tetragonal SnCa4P in P4/mmm, tetragonal, neutral V_P defect, 24 atoms/cell | PBEsol | D(E) averaged from about 0.4 eV below to about 0.4 eV above EF 0.471 states/eV per atom
orthorhombic ordered Ba1.5Sr0.5Au3 in Amm2, orthorhombic | r²SCAN | heat of formation -0.79 eV atom⁻¹
tetragonal TiCd2Li2 in P4/m, tetragonal | LDA (VWN) | D(E) averaged from about 0.4 eV below to about 0.4 eV above EF 0.781 states/eV per atom | spin polarization around the Fermi energy 24.85 % | highest spin magnetic moment among all atomic sites 1.457 Bohr magnetons
tetragonal SnCd3Se4 in I-42m, tetragonal, Li_Sn defect, site fraction 1/4 | HSE06 (remark: doubtful: it includes the strain energy of another functional's geometry) | ΔE_sub -2.12 eV
trigonal Al3InPAs3 in P3m1, trigonal, neutral H_i defect, 48 atoms per supercell, pure elements as reference | PBEsol | formation energy E_f 1.78 eV
rhombohedral Al2Ga2NP3 in R3m, rhombohedral, (11-20) surface plane, thickness t = 9.2 Å | HISS | EA 3.80 eV
tetragonal CoK5SeO2 in P4/mmm, tetragonal, neutral V_Co defect, 36 atoms per supercell, pure elements as reference | r²SCAN | formation energy E_f 2.48 eV
CaSnO3 in R-3, Au substituting for Sn, 12.5% Au | r2SCAN+rVV10 (remark: doubtful) | calculated max. energy gap near EF 1.150 eV; vs expt.: undoped CaSnO3 (R-3): band gap 4.4 eV (powder, optical absorption)
tetragonal ZnRuMn2N in P4/mmm, tetragonal, neutral V_Ru defect, 40 atoms per supercell, pure elements as reference | r2SCAN+rVV10 (remark: doubtful: it includes the strain energy of another functional's geometry) | formation energy E_f 0.27 eV
ZrCuGa in F-43m, neutral Zr vacancy, 48-atom cell, from the pure elements | PBEsol | formation energy E_f 3.98 eV
monoclinic Al2Pd8Sb in C2/m, monoclinic, (1 0 0) surface plane, thickness t = 13.2 Å | r²SCAN | average distance from each atom to its closest neighbor 2.529 angstrom | slab thickness between the outermost nuclei 11.71 angstrom | shortest nearest-neighbor distance 2.472 angstrom
tetragonal Ag4Si in P-42_1c, tetragonal | PET-OMat-S (machine-learned potential) | lowest ω_opt(Γ) (< 0 if imaginary) 45.57 cm^-1
tetragonal Ga2V6C in I4/mmm, tetragonal, neutral vanadium on the gallium site, 36 atoms/cell | r²SCAN (remark: doubtful: the average over energy may be far from the value at the Fermi level itself, and can even change the other way) | D(E) averaged from about 0.4 eV below to about 0.4 eV above EF 0.755 states/eV per atom
rhombohedral Nb2Ta2Hf in R-3m, rhombohedral, (10-10) surface plane, thickness t = 10.9 Å | BEEF-vdW (remark: doubtful: it includes the strain energy of another functional's geometry) | E_surf 2.47 J/m²
rhombohedral AlAgMo3Nb3 in R3, rhombohedral, neutral Ag_Mo defect, 32 atoms/cell | r²SCAN | mean outward NN displacement Δr around the defect 0.037 angstrom | maximum atomic displacement in the host lattice 0.145 angstrom
Rb2MgHF3 in Immm, (100) surface, 6.1 Å film | MS0 | EA 0.71 eV
HfTa2Nb3C6 in P3m1 | HISS | D(E) averaged from about 0.4 eV below to about 0.4 eV above EF 0.258 states/eV per atom
tetragonal SnAg6Sb in P4/mmm, tetragonal, Ga_Sn defect, site fraction 1/4 | HSE06 (remark: doubtful) | ΔE_sub 0.09 eV
CaLaNiCu in Amm2, (110) surface, 5.7 Å film | r²SCAN | average distance from each atom to its closest neighbor 2.544 angstrom | slab thickness between the outermost nuclei 5.392 angstrom | shortest nearest-neighbor distance 2.335 angstrom
orthorhombic Ga6AuRu5 in Immm, orthorhombic, (0 0 1) surface plane, thickness t = 19.1 Å | HSE06 | workfunction 4.74 eV
rhombohedral NiCrF6 in R-3, rhombohedral, O_F defect, site fraction 1/24 | r2SCAN+rVV10 | ΔE_sub 1.87 eV
Rb4OBr2 in I4/mmm, (100) surface, 13.5 Å film | r2SCAN+D3(BJ) | EA 1.31 eV
tetragonal Sn4PbS5 in I4, tetragonal, neutral S_Sn defect, 30 atoms per supercell, pure elements as reference | PBEsol | formation energy E_f 1.47 eV
KLi7O4 in P-43m | r²SCAN | heat of formation -1.65 eV atom⁻¹
monoclinic VInO4 in C2/m, monoclinic, Zr_In defect (site 2 of 2), site fraction 1/4 | r²SCAN | unit-cell parameter a 10.31 angstrom | lattice parameter b 9.438 angstrom | cell parameter along the c axis 7.074 angstrom | mean dopant-site bond length (CN = 6) 2.116 angstrom | relative variation of the volume per atom 0.115 %
cubic SnTe2 in Pa-3, cubic, Sb_Te defect, site fraction 1/16 | PBEsol (remark: doubtful: the average over energy may be far from the value at the Fermi level itself, and can even change the other way) | D(E) averaged from about 0.4 eV below to about 0.4 eV above EF 0.328 states/eV per atom
cubic ZrMgF6 in Fm-3m, cubic, Nb_Zr defect, site fraction 1/4 | optB86b-vdW | total spin moment ms of the cell 1 Bohr magnetons | highest spin magnetic moment among all atomic sites 0.865 Bohr magnetons
tetragonal CuPt3Co2 in P4/mmm, tetragonal | EAM (force field) | elastic stiffness constant C44 92.15 GPa | Poisson's ratio (Voigt–Reuss–Hill average) 0.372 | polycrystalline longitudinal sound velocity 4.290 km s⁻¹ | speed of sound (shear waves, polycrystal) 1.938 km s⁻¹ | elastic Debye temperature θD 277.7 K
cubic CoMoVTi in F-43m, cubic | PBEsol | mean atomic volume 13.2 A^3/atom
tetragonal HgAg2GeTe4 in I-4, tetragonal, neutral V_Ag defect (site 2 of 2), 32 atoms per supercell, pure elements as reference | r2SCAN+D3(BJ)+SOC | formation energy E_f 0.39 eV
HfZr3O in R-3m, Se substituting for O, 1 in 7 | BEEF-vdW | D(E) averaged from about 0.4 eV below to about 0.4 eV above EF 0.822 states/eV per atom
trigonal Pt2Rh3Ru5 in P3m1, trigonal | WC | D(E) averaged from about 0.4 eV below to about 0.4 eV above EF 1.176 states/eV per atom